crystal	symmetry	functional	result	expt.
monoclinic K2SnHfTeSe3	Pm, No. 6	r2SCAN	density 5.127 g/cm3; average nearest-neighbour interatomic distance 2.882 Å; unit-cell parameter a 7.522 Å; cell parameter along the b axis 4.177 Å; lattice parameter c 8.015 Å; conventional-cell β 107.9 degrees	-
cubic Li2ZnSi	F-43m, No. 216	r2SCAN	cell volume per atom 13.5 Å^3/atom	Li2ZnSi (P-3m1): volume 16.06 Å³/atom (diffraction)